## HfNbN2 (P-6m2)
PET-OMAD-S (machine-learned potential) results
G_VRH: 138.8 GPa
modulus of elasticity (Hill average): 354.2 GPa
elastic stiffness constant C11: 460.8 GPa
elastic stiffness constant C12: 166.2 GPa
elastic stiffness constant C13: 165.2 GPa
elastic stiffness constant C33: 460.3 GPa

## magnesium cadmium zinc oxide MgCd3Zn4O8 (P3m1)
MACE-MPA-0 (machine-learned potential) results
G_VRH: 29.12 GPa
modulus of elasticity (Hill average): 80.06 GPa
elastic stiffness constant C11: 145.1 GPa
elastic stiffness constant C12: 86.00 GPa
elastic stiffness constant C13: 81.56 GPa
elastic stiffness constant C33: 169.4 GPa

## Al4GaIn3P6As2 (Cm)
PET-OMAD-S (machine-learned potential) results
G_VRH: 34.35 GPa
modulus of elasticity (Hill average): 88.80 GPa
frequency of the highest optical mode at Γ in the computed cell: 413.6 1/cm
E_mix (ref. Ga2Al2P3As and In2Al2P3As, both Amm2): 7.109 meV/atom
Poisson's ratio (Voigt–Reuss–Hill average): 0.292
hardness (Vickers, empirical estimate): 5.187 GPa

## copper silver bromide CuAgBr2 (P-4m2)
r2SCAN+D4 results
G_VRH: 2.41 GPa
modulus of elasticity (Hill average): 7.10 GPa
Poisson's ratio (Voigt–Reuss–Hill average): 0.471
polycrystalline longitudinal sound velocity: 2.877 km s⁻¹
transverse acoustic velocity v_T in polycrystalline form: 0.672 km s⁻¹
Θ_D (elastic): 77.41 K

## coloradoite (mercuric telluride)
GGA-PBEsol results
remark: doubtful
G_VRH: 11.46 GPa
modulus of elasticity (Hill average): 31.53 GPa
elastic stiffness constant C11: 50.21 GPa
elastic stiffness constant C12: 38.05 GPa
elastic stiffness constant C44: 17.50 GPa
Poisson's ratio (Voigt–Reuss–Hill average): 0.375
experiment: shear modulus 14.7 GPa, Young's modulus 39.4 GPa (290 K, Hill average from single-crystal stiffnesses), C11 53.6 GPa (cubic), C12 36.76 GPa (single crystal, 290 K, ultrasonic), C44 20.4 GPa (single crystal, 290 K), Poisson's ratio 0.344 (isotropic average of measured elastic constants)

## NaBiCl4 (C2/m)
LDA results
G_VRH: 9.62 GPa
modulus of elasticity (Hill average): 25.14 GPa
Poisson's ratio (Voigt–Reuss–Hill average): 0.307

## AlInPSb (P3m1)
PET-OMat-S (machine-learned potential) results
G_VRH: 21.40 GPa
modulus of elasticity (Hill average): 55.96 GPa
elastic stiffness constant C11: 71.76 GPa
elastic stiffness constant C12: 32.13 GPa
elastic stiffness constant C13: 32.85 GPa
elastic stiffness constant C33: 102.7 GPa

## ZnCdCl2Br2 (Cm)
PET-OMAD-S+D3(BJ) (machine-learned potential) results
G_VRH: 12.95 GPa
modulus of elasticity (Hill average): 33.52 GPa
Poisson's ratio (Voigt–Reuss–Hill average): 0.294

## cobalt magnesium zinc oxide CoMgZn3O5 (Imm2)
rigid-ion Morse (force field) results
G_VRH: 107.1 GPa
modulus of elasticity (Hill average): 268.1 GPa
frequency of the highest optical mode at Γ in the computed cell: 663.8 1/cm
E_mix (ref. CoZn4O5 and CoMg4O5, both Immm): 0.473 meV/atom

## intermetallic Fe5Co2 (C2/m)
PET-OMat-S (machine-learned potential) results
G_VRH: 84.13 GPa
modulus of elasticity (Hill average): 213.6 GPa
Poisson's ratio (Voigt–Reuss–Hill average): 0.269
polycrystalline longitudinal sound velocity: 5.692 km s⁻¹
transverse acoustic velocity v_T in polycrystalline form: 3.198 km s⁻¹
Θ_D (elastic): 470.0 K

## Rb2Cd8As5P (Pm)
SevenNet-l3i5 (machine-learned potential) results
G_VRH: 13.47 GPa
modulus of elasticity (Hill average): 34.97 GPa
frequency of the highest optical mode at Γ in the computed cell: 235.8 1/cm
E_mix (ref. RbCd4As3 and RbCd4P3, both R-3m): -0.445 meV/atom
Poisson's ratio (Voigt–Reuss–Hill average): 0.298
polycrystalline longitudinal sound velocity: 2.934 km s⁻¹

## Na2BiSbO6 (R3)
MACE-MPA-0+D3(BJ) (machine-learned potential) results
G_VRH: 36.29 GPa
modulus of elasticity (Hill average): 94.11 GPa
frequency of the highest optical mode at Γ in the computed cell: 601.5 1/cm
E_mix (ref. NaSbO3 and NaBiO3, both R-3): 4.432 meV/atom
Poisson's ratio (Voigt–Reuss–Hill average): 0.297
polycrystalline longitudinal sound velocity: 4.671 km s⁻¹

## Al3GaAs2P2 (Pm)
GGA-PBEsol results
G_VRH: 43.75 GPa
modulus of elasticity (Hill average): 110.7 GPa
Poisson's ratio (Voigt–Reuss–Hill average): 0.265
hardness (Vickers, empirical estimate): 6.606 GPa
polycrystalline longitudinal sound velocity: 6.263 km s⁻¹
transverse acoustic velocity v_T in polycrystalline form: 3.543 km s⁻¹

## hafnium zirconium nickel germanide Hf3ZrNi7Ge6 (R-3m)
SevenNet-l3i5 (machine-learned potential) results
G_VRH: 58.82 GPa
modulus of elasticity (Hill average): 157.8 GPa
frequency of the highest optical mode at Γ in the computed cell: 257.8 1/cm
E_mix (ref. Hf4Ni7Ge6 and Zr4Ni7Ge6, both Im-3m): -0.713 meV/atom

## W2Ta2GeSi7 (Cm)
MACE-MPA-0 (machine-learned potential) results
G_VRH: 153.9 GPa
modulus of elasticity (Hill average): 380.0 GPa
Poisson's ratio (Voigt–Reuss–Hill average): 0.234

## calcium magnesium oxide CaMgO4 (P21/c)
GGA-PBEsol results
G_VRH: 42.26 GPa
modulus of elasticity (Hill average): 112.7 GPa
directional harmonic mean hole mass ⟨1/m_h*⟩⁻¹: 1.998 m_0

## cadmium mercury zinc selenide CdHg3Zn4Se8 (R3m)
MACE-MPA-0 (machine-learned potential) results
G_VRH: 16.61 GPa
modulus of elasticity (Hill average): 44.48 GPa
elastic stiffness constant C11: 71.16 GPa
elastic stiffness constant C12: 32.34 GPa
elastic stiffness constant C13: 30.23 GPa
elastic stiffness constant C33: 88.42 GPa

## SnGeSi2O8 (C2)
MACE-MPA-0 (machine-learned potential) results
G_VRH: 24.58 GPa
modulus of elasticity (Hill average): 50.38 GPa
frequency of the highest optical mode at Γ in the computed cell: 1042 1/cm
E_mix (ref. GeSiO4 and SnSiO4, both C2221): -0.807 meV/atom

## SnCs4GeICl11 (Cm)
PET-OMAD-S (machine-learned potential) results
G_VRH: 6.15 GPa
modulus of elasticity (Hill average): 15.45 GPa
frequency of the highest optical mode at Γ in the computed cell: 311.8 1/cm
E_mix (ref. Cs4SnGeCl12 and Cs4SnGeI12, both R-3m): 7.067 meV/atom
Poisson's ratio (Voigt–Reuss–Hill average): 0.256
polycrystalline longitudinal sound velocity: 2.272 km s⁻¹

## NiAgAl2 (C2/m)
PET-OMat-S (machine-learned potential) results
G_VRH: 34.81 GPa
modulus of elasticity (Hill average): 94.17 GPa
Poisson's ratio (Voigt–Reuss–Hill average): 0.353
polycrystalline longitudinal sound velocity: 4.944 km s⁻¹
transverse acoustic velocity v_T in polycrystalline form: 2.357 km s⁻¹
Θ_D (elastic): 322.9 K

## YVAs4 (Pmn21)
PET-OMat-S (machine-learned potential) results
G_VRH: 40.11 GPa
modulus of elasticity (Hill average): 104.5 GPa

## zirconium titanium tantalum silicide ZrTi2TaSi8 (Pmm2)
MACE-MPA-0 (machine-learned potential) results
G_VRH: 105.1 GPa
modulus of elasticity (Hill average): 256.5 GPa
Poisson's ratio (Voigt–Reuss–Hill average): 0.220

## Sc2Sb2Se3Te3 (Pm)
SevenNet-0 (machine-learned potential) results
G_VRH: 5.86 GPa
modulus of elasticity (Hill average): 15.18 GPa
frequency of the highest optical mode at Γ in the computed cell: 199.0 1/cm
Poisson's ratio (Voigt–Reuss–Hill average): 0.296
polycrystalline longitudinal sound velocity: 2.031 km s⁻¹
transverse acoustic velocity v_T in polycrystalline form: 1.094 km s⁻¹

## Na2BrCl (P4/mmm)
GGA-PBEsol results
G_VRH: 13.64 GPa
modulus of elasticity (Hill average): 34.40 GPa
E_mix (ref. NaCl and NaBr, both Fm-3m): 11.82 meV/atom
Poisson's ratio (Voigt–Reuss–Hill average): 0.261
polycrystalline longitudinal sound velocity: 3.883 km s⁻¹
transverse acoustic velocity v_T in polycrystalline form: 2.209 km s⁻¹

## SnGeSSe3 (Pm)
PET-MAD-S 1.6+D3(BJ) (machine-learned potential) results
G_VRH: 18.60 GPa
modulus of elasticity (Hill average): 48.06 GPa
Poisson's ratio (Voigt–Reuss–Hill average): 0.291

## Ni2PtPdGe2Si2 (Pm)
PET-OMat-S (machine-learned potential) results
G_VRH: 50.72 GPa
modulus of elasticity (Hill average): 136.0 GPa
frequency of the highest optical mode at Γ in the computed cell: 337.8 1/cm
E_mix (ref. PdNiGeSi and PtNiGeSi, both Pmn21): 0.482 meV/atom

## Al3InGa4Sb8 (P1)
MACE-MPA-0 (machine-learned potential) results
G_VRH: 24.58 GPa
modulus of elasticity (Hill average): 63.23 GPa
frequency of the highest optical mode at Γ in the computed cell: 288.8 1/cm
E_mix (ref. InGaSb2 and AlGaSb2, both Cm): 2.313 meV/atom

## lithium barium nitride Li4BaN2 (I41/amd)
PET-OMat-S (machine-learned potential) results
G_VRH: 17.08 GPa
modulus of elasticity (Hill average): 46.16 GPa
elastic stiffness constant C11: 127.8 GPa
elastic stiffness constant C12: 12.16 GPa
elastic stiffness constant C13: 13.96 GPa
elastic stiffness constant C33: 130.7 GPa

## vanadium aluminum bismuth antimonide V3Al3Bi2Sb (C2)
PET-OMat-S (machine-learned potential) results
G_VRH: 64.09 GPa
modulus of elasticity (Hill average): 158.4 GPa
frequency of the highest optical mode at Γ in the computed cell: 309.3 1/cm
E_mix (ref. VAlBi and VAlSb, both P3112): 8.289 meV/atom

## SrAg4Au (P-6m2)
PET-OMAD-S (machine-learned potential) results
G_VRH: 30.43 GPa
modulus of elasticity (Hill average): 80.95 GPa
frequency of the highest optical mode at Γ in the computed cell: 199.7 1/cm
E_mix (ref. SrAg5 and SrAu5, both P6/mmm): -26.09 meV/atom
Poisson's ratio (Voigt–Reuss–Hill average): 0.330
polycrystalline longitudinal sound velocity: 3.542 km s⁻¹

## HfSiC2 (P3m1)
PET-OMAD-S (machine-learned potential) results
G_VRH: 56.55 GPa
modulus of elasticity (Hill average): 152.6 GPa
elastic stiffness constant C11: 293.7 GPa
elastic stiffness constant C12: 99.66 GPa
elastic stiffness constant C13: 97.33 GPa
elastic stiffness constant C33: 347.6 GPa

## ZrGeO4 (zirconium orthogermanate) (P21/c)
rigid-ion Morse (force field) results
G_VRH: 140.4 GPa
modulus of elasticity (Hill average): 362.6 GPa
frequency of the highest optical mode at Γ in the computed cell: 885.5 1/cm
Poisson's ratio (Voigt–Reuss–Hill average): 0.292
polycrystalline longitudinal sound velocity: 8.781 km s⁻¹
transverse acoustic velocity v_T in polycrystalline form: 4.762 km s⁻¹